DFT results

formula  space group  theory  calculated energy band gap [eV]  lab value
Ru6MnV5  Cmmm  DFT-r2SCAN  0.00  -
YLi2AtO6  R-3  DFT-r2SCAN  1.90  -
Mn2LiP3O10  P21/m  DFT-HSE06  5.67  -
Fe2OF3  Amm2  DFT-HSE06  1.33  -
MgBa2B2S6  C2/m  DFT-HSE06  2.73  -
PuFeCsSe3  Cmcm  DFT-HSE06  0.67  -
UCu2Si2  I4/mmm  DFT-HSE06  0.00  band gap = 0 eV (a metal, no gap)
PuNa5O6  C2/m  DFT-HSE06  3.39  -